Computed values

compound  space group  theory  atomic volume [Å3/atom]  measured
D03 Fe3Ga  -  r2SCAN  12.2  Fe3Ga (Pm-3m): volume = 12.67 Å³/atom (diffraction)
Ga4As3N  P-43m  PBEsol  19.4  -